Computed values

When YTaReZn (F-43m) (using the ScTaReZn cell parameters) is calculated with DFT (PBEsol), the DOS within ~0.2 eV of E_F is 0.710 states/eV per atom and the mean Fermi speed is 3.478 10⁵ m/s.

We ran RPBE on cubic SrVO3 (Pm-3m) and found that its DOS within ~0.2 eV of E_F is 0.341 states/eV per atom, its near-E_F spin polarization is 18.02 % and its maximum local spin moment is 0.359 μ_B.

We ran PBE+SOC on Li2CdPb (Fm-3m) and found that its DOS within ~0.2 eV of E_F is 0.247 states/eV per atom and its mean Fermi speed is 10.99 10⁵ m/s.

We ran DFT-LDA on B2 TiRu (Pm-3m) (at 4.5 gigapascals) and found that its DOS within ~0.2 eV of E_F is 0.274 states/eV per atom, its mean Fermi speed is 7.019 10⁵ m/s, its direction-averaged Drude plasma frequency is 5.321 eV and its orientationally averaged ρλ figure of merit is 13.15 10⁻¹⁶ Ω m².

When Ti2Ta3N5 (R-3m) (at 20 gigapascals) is calculated with DFT (PBE), the DOS within ~0.2 eV of E_F is 0.422 states/eV per atom.

When ZrMoN2 (R-3m) is calculated with DFT (PBEsol), the DOS within ~0.2 eV of E_F is 0.544 states/eV per atom and the mean Fermi speed is 4.817 10⁵ m/s.

We ran DFT-LDA on IrGe (Pnma) (-0.5% biaxial strain in the (001) plane) and found that its DOS within ~0.2 eV of E_F is 0.538 states/eV per atom.

When Ga2Al2N3As (P3m1) (+2% [11-20] uniaxial strain) is calculated with PBE+D4, the DOS within ~0.2 eV of E_F is 0.150 states/eV per atom, the ΔE vs. the undeformed cell is 2.359 meV/atom and the stress along the uniaxial loading direction (positive for tension) is 3.341 GPa.

When ZrTi2N3 (Immm) (-3% biaxial strain in the (001) plane) is calculated with DFT (PBE), the DOS within ~0.2 eV of E_F is 0.415 states/eV per atom, the ΔE vs. the undeformed cell is 34.05 meV/atom and the average in-plane stress (σ_xx + σ_yy)/2 (tensile > 0) is -17.86 GPa.

When Ga5N4As (I-4m2) is calculated with DFT (PBE), the DOS within ~0.2 eV of E_F is 0.094 states/eV per atom.

We ran DFT (PBEsol) on Ti2NbCAs2 (P3m1) and found that its DOS within ~0.2 eV of E_F is 0.653 states/eV per atom.

We ran optB88-vdW on ZnIn5 (R32) and found that its DOS within ~0.2 eV of E_F is 0.473 states/eV per atom.

We ran DFT (PBEsol) on Ni8CN (P4/mmm) (without spin polarization) and found that its DOS within ~0.2 eV of E_F is 1.700 states/eV per atom.

When B2 MgAu (Pm-3m) (at 12 gigapascals) is calculated with DFT-LDA, the DOS within ~0.2 eV of E_F is 0.250 states/eV per atom and the mean Fermi speed is 13.24 10⁵ m/s.

We ran PBE+D3(BJ) on Na2PbSnO4 (P-6m2) (at 10 gigapascals) and found that its DOS within ~0.2 eV of E_F is 0.127 states/eV per atom.

We ran DFT (PBEsol) on NbAl2 (I4/mmm) (using the MoAl2 cell parameters) and found that its DOS within ~0.2 eV of E_F is 1.046 states/eV per atom and its mean Fermi speed is 3.301 10⁵ m/s.

When L12 LaSn3 (Pm-3m) is calculated with DFT (PBEsol) (remark: doubtful), the DOS within ~0.2 eV of E_F is 0.589 states/eV per atom.

Experimentally, Li (Im-3m) has a shear modulus of 4.24 GPa (bcc, 298 K), a Young's modulus of 11.47 GPa (bcc, 83 K), a C11 of 13.42 GPa (bcc, single crystal, 298 K) and a C12 of 11.7 GPa. We ran DFT (PBEsol) on Li (Im-3m) and found that its DOS within ~0.2 eV of E_F is 0.481 states/eV per atom, its mean Fermi speed is 8.341 10⁵ m/s, its Hill shear modulus is 4.16 GPa, its Young's modulus E in the Hill approximation is 11.32 GPa, its elastic constant C11 is 14.45 GPa and its elastic constant C12 is 13.02 GPa.

We ran r2SCAN meta-GGA on CoNiGe2 (Pmc21) and found that its DOS within ~0.2 eV of E_F is 0.280 states/eV per atom.

When unstrained NbB2 (ε, AlB2 type, P6/mmm) is measured, the Young's modulus is 637 GPa. We ran DFT (PBEsol) on NbB2 (P6/mmm) (using the VB2 cell parameters) and found that its DOS within ~0.2 eV of E_F is 0.228 states/eV per atom, its mean Fermi speed is 10.70 10⁵ m/s, its Hill shear modulus is 360.2 GPa, its Young's modulus E in the Hill approximation is 891.8 GPa, its elastic constant C11 is 1002 GPa and its elastic constant C12 is 281.9 GPa.

We ran revPBE on HfMoC (P3m1) and found that its DOS within ~0.2 eV of E_F is 0.640 states/eV per atom and its mean Fermi speed is 2.067 10⁵ m/s.

When ordered Ta0.5Nb0.5C (R-3m) ((0001) biaxial strain, ε = -0.5%) is calculated with MS2, the DOS within ~0.2 eV of E_F is 0.316 states/eV per atom and the mean Fermi speed is 7.892 10⁵ m/s.

We ran WC on Ti3Ni3Al2 (Pm) (-1% uniaxial strain along [001]) and found that its DOS within ~0.2 eV of E_F is 0.877 states/eV per atom.

When WMoBi2I2 (P-6m2) is calculated with DFT-LDA, the DOS within ~0.2 eV of E_F is 1.146 states/eV per atom.

When ZrN (F-43m) is calculated with DFT (PBE), the DOS within ~0.2 eV of E_F is 0.352 states/eV per atom and the mean Fermi speed is 6.606 10⁵ m/s.

We ran DFT-LDA on CaWO3 (Pm-3m) and found that its DOS within ~0.2 eV of E_F is 0.328 states/eV per atom.

When CoCu2 (P-3m1) is calculated with TPSS, the DOS within ~0.2 eV of E_F is 0.640 states/eV per atom, the mean Fermi speed is 4.572 10⁵ m/s, the near-E_F spin polarization is -49.38 % and the maximum local spin moment is 1.526 μ_B.

When Fe3Zn4 (C2/m) is calculated with revPBE, the DOS within ~0.2 eV of E_F is 0.549 states/eV per atom, the near-E_F spin polarization is -29.86 % and the maximum local spin moment is 2.270 μ_B.

We ran PW91 on fcc Au and found that its DOS within ~0.2 eV of E_F is 0.281 states/eV per atom and its mean Fermi speed is 13.50 10⁵ m/s.

When WNb (Pm-3m) (at 16 GPa) is calculated with DFT (PBEsol), the DOS within ~0.2 eV of E_F is 0.498 states/eV per atom and the mean Fermi speed is 9.438 10⁵ m/s.

When Bi4As (I4/mmm) is calculated with LAK, the DOS within ~0.2 eV of E_F is 0.610 states/eV per atom.

We ran AM05 on ordered In0.5Ga0.5O (P-6m2) (remark: doubtful) and found that its DOS within ~0.2 eV of E_F is 0.092 states/eV per atom.